DFT results

1. ordered PbSe₀.₆Te₀.₄(100) slab in C2/m, No. 12, 12.7 Å film: DFT (PBEsol) E_vac − E_VBM 4.82 eV
2. SnGeO4 in I41md, (110) surface, 4.7 Å film: PBE+D3 E_vac − E_VBM 8.05 eV
3. InGaSeTe, sheet: hybrid DFT (HSE06) (remark: doubtful) E_vac − E_VBM 6.20 eV
4. ordered W₀.₅Mo₀.₅S₂ in Pmmn, No. 59, isolated sheet, 2 layers: HSEsol E_vac − E_VBM 5.82 eV
5. copper indium phosphorus selenide in P3̄1c, No. 163, isolated sheet, 2 layers: PBE+D3(BJ) E_vac − E_VBM 5.63 eV
6. indium(II) telluride, isolated sheet: HSE06@PBE E_vac − E_VBM 5.34 eV
7. ordered Ge₀.₅Si₀.₅O₂(110) slab in C222₁, No. 20, 14.9 Å film: PW91 E_vac − E_VBM 8.03 eV
8. InGaNAs(112̄0) slab in R3m, No. 160, 5.7 Å film: DFT (PBE) E_vac − E_VBM 4.98 eV
9. zinc telluride(110) slab in F4̄3m, No. 216, 6.6 Å film: DFT (PBE) E_vac − E_VBM 5.25 eV [lab value: ionisation energy 5.76 eV ((110) face)]
10. magnesium silicon nitride, (110)-oriented film, about 10 Å thick (on the ordered crystal's own axes): DFT (PBEsol) E_vac − E_VBM 5.36 eV
11. zirconium(IV) silicate(100) slab in I4̄m2, No. 119, 9.3 Å film: DFT (PBEsol) E_vac − E_VBM 5.43 eV
12. α-elemental tin(110) slab in Fd3̄m, No. 227, 7.1 Å film, hydrogen-capped: DFT (LDA) E_vac − E_VBM 4.75 eV